Ti$_2$ZrPb$_3$O$_9$ (space group Pm, no. 6), (001)-plane biaxial strain: +0.75%; PBEsol; lattice constant a: 5.831 Å; lattice constant b: 3.992 Å; lattice constant c: 8.885 Å; density: 7.944 g/cm³; mean distance to the nearest neighbour: 2.017 Å; shortest distance from Pb to its first shell of neighbours: 2.408 Å
GaSb (space group P4/mmm); PBEsol (remark: doubtful: the k-mesh, or the interpolation on it, may be too coarse); lowest optical phonon at the zone centre (negative if imaginary): 34.78 cm⁻¹
Cd$_2$BaP$_2$ (space group P$\bar{3}$m1, no. 164); WC; hole mass (harmonic mean over directions): 0.126 m_e
SnSi3C4 (space group P-43m); GFN1-xTB (tight binding); volume: 12 Å³/atom
BiSi$_2$NbO$_8$ (space group I$\bar{4}$m2, no. 119), under uniaxial strain of +2.25% in the [001] direction; PBEsol; mean electron mass: 1.28 m_e
AlCl3 (space group P321); r2SCAN; volume: 21 Å³/atom; vs measured: AlCl3 (C2/m): volume = 22.09 Å³/atom (diffraction)
Nb$_2$MgSr$_3$O$_9$ (space group P$\bar{3}$m1, no. 164), under uniaxial strain of +0.5% in the [11$\bar{2}$0] direction; WC (remark: doubtful); hole mass (harmonic mean over directions): 1.237 m_e
InAl2As3 (space group P3m1); MACE-MPA-0 (machine-learned potential); shear modulus (Hill average): 27.52 GPa; Young's modulus (Hill average): 72.63 GPa; elastic constant C11: 113.3 GPa; elastic constant C12: 48.08 GPa; elastic constant C13: 39.16 GPa; elastic constant C33: 125.2 GPa
TiSiC2 (space group P3m1), -1% biaxial strain in the (0001) plane; r2SCAN; energy relative to the unstrained cell: 3.046 meV/atom; mean in-plane stress, positive in tension: -4.248 GPa
SnSi3S8 (space group C2), +5.4% shear strain between [010] and [001]; revPBE+D3(BJ) (remark: doubtful: it relaxed to a cell whose proportions differ from the given one's by over 8%); mean electron mass: 0.40 m_e
ordered Al$_{0.5}$Ga$_{0.5}$As (space group P4/mmm, no. 123); r2SCAN; density of states within about 0.2 eV of the Fermi level: 0.485 states/eV per atom; mean Fermi velocity: 6.773 10⁵ m/s; shear modulus (Hill average): 26.72 GPa; Young's modulus (Hill average): 72.67 GPa; elastic constant C11: 126.9 GPa; elastic constant C12: 83.45 GPa
GeBiSbTe₄, 2D sheet, +1% in-plane biaxial strain; r²SCAN+rVV10 (remark: doubtful); electron affinity: 4.5 eV
AlY$_2$Sc$_2$N$_5$ (space group R3m, no. 160); MACE-MPA-0 (machine-learned potential) (remark: without LO-TO splitting); top optical phonon: 631 cm-1
NbTi$_3$HfN$_5$ (space group I4mm, no. 107); rev-vdW-DF2; density of states within about 0.2 eV of the Fermi level: 0.373 states/eV per atom
In$_2$Te$_2$S (space group R3m, no. 160); LDA (remark: doubtful: it includes the strain energy of another functional's geometry); energy of formation: -0.3 eV/atom
zinc-blende GaAs (space group F-43m); MACE-MPA-0 (machine-learned potential); volume: 24 Å³/atom; vs measured: volume = 22.59 Å³/atom (diffraction)
HfTi3Si4 (space group Pm), -2.4% uniaxial strain along [001]; PBEsol; density of states within about 0.2 eV of the Fermi level: 0.284 states/eV per atom; energy relative to the unstrained cell: 5.151 meV/atom; uniaxial stress, positive in tension: -4.406 GPa
V2O5, sheet, +2.4% uniaxial strain along a shortest lattice vector, other dimensions held; PBE; energy relative to the unstrained cell: 4.269 meV/atom; uniaxial stress, positive in tension: 2.056 N/m
MgY (space group Pm$\bar{3}$m, no. 221), with the lattice vectors of YZn; PBEsol; elastic constant C44: 65.34 GPa; Poisson's ratio (Hill average): 0.303; longitudinal speed of sound in a polycrystal: 5.505 km/s; transverse speed of sound in a polycrystal: 2.928 km/s; elastic Debye temperature: 348.9 K
β-tin Ge (space group I4$_1$/amd, no. 141); PBE; volume: 19 Å³/atom; vs measured: Ge (Fd-3m): volume = 22.63 Å³/atom (298 K, diffraction)
Nb$_3$ZrHfN$_5$ (space group Imm2, no. 44); rSCAN; density of states within about 0.2 eV of the Fermi level: 0.384 states/eV per atom
Ge3Si3N8 (space group P-6), +1% biaxial strain in the (0001) plane; PBEsol; volume: 12 Å³/atom
rutile GeO2 (space group P42/mnm), -1.5% uniaxial strain along [001]; HSE06@PBE; calculated smallest direct gap: 3.593 eV; vs measured: unstrained GeO2 (rutile, P42/mnm): band gap = 4.68 eV (10 K, optical absorption)
ordered Hg$_{0.5}$Zn$_{0.5}$S (space group P3m1, no. 156), with the lattice vectors of HgZnSe$_2$; HSE06; calculated band gap: 0.7 eV